Computed values

Crystal	Space group	System	Theory	Theoretical bandgap energy [eV]	lab value
Y3N2	C2/m	-	r²SCAN+rVV10	0.00	-
Al₂Sr₃P₄	C2/c	-	HSE06 with spin-orbit coupling	1.95	-
GaInZn₂O₅	R3m	-	DFT (r2SCAN)	1.79	GaInZn2O5 (P63/mmc): band gap = 3.16 eV (powder, diffuse reflectance)
spinel Cr₂MnS₄	Fd3̄m	-	DFT (r2SCAN)	1.45	-
Fe₂CaI₈	C2/m	-	hybrid DFT (HSE06)	2.35	-
HfTl₂Te₃	P2₁/m	-	r²SCAN+rVV10	0.17	-
TlPd₂Te	Pmma	-	HSE06 with spin-orbit coupling	0.00	-
ZrNi4In	F-43m	-	DFT (r2SCAN)	0.00	-
chalcopyrite MgSiAs₂	-	-	G0W0 with spin-orbit coupling	2.08	band gap = 1.83 eV
W₂ScCsO₈	P3̄m1	-	DFT (r2SCAN)	4.62	-
SiAs4Se8	F-43m	-	DD-r²SCANH with spin-orbit coupling	0.97	-
WV₂O₆	P4₂/mnm	-	DFT (r2SCAN)	0.22	-
K2MgSnS4	I-4	-	hybrid DFT (HSE06)	3.65	-
Sc₁₅Bi₁₆AcO₄₈	R3	-	r²SCANh	3.96	-
PdHg₃Ag₈Ge₄Te₈S₈	C2	-	r²SCAN+rVV10	0.00	-
Hf₇AlSr₈N₁₆	C2/m	-	r²SCANh	0.00	-
YLuO₃	P6₃cm	-	hybrid DFT (HSE06)	4.77	-
double perovskite TaLuBa₂O₆	-	-	hybrid DFT (HSE06)	5.07	-
Lu2MoO6	C2/c	-	HSE06 with spin-orbit coupling	3.18	-
GaSrP	Pnma	-	hybrid DFT (HSE06)	0.00	-
InGeTe3	R-3	-	HSE06+D3	0.94	-
Al₂Zn₂O₅	R3m	start: HSE06	GW (G0W0@HSE06)	5.22	-
Hg₂TeS	Cm	-	hybrid DFT (HSE06)	0.00	-
AlCd₂AgSe₄	I4̄2m	-	an optimally tuned hybrid with spin-orbit coupling	2.35	-